Simulation summary

1. orthorhombic ordered Ge0.5SiSn0.5C [Imm2, no. 44]: GGA-PBEsol near-Fermi-level density of states (DOS, window half-width ≈ 0.2 eV) 0.275 states/eV per atom
2. TaSe2 [P63/mmc], at 4 GPa: optB88-vdW atomic volume 21.3 Å³ per atom; vs experiment: TaSe2 (P63/mmc) at ambient pressure: volume 21.58 Å³/atom (diffraction)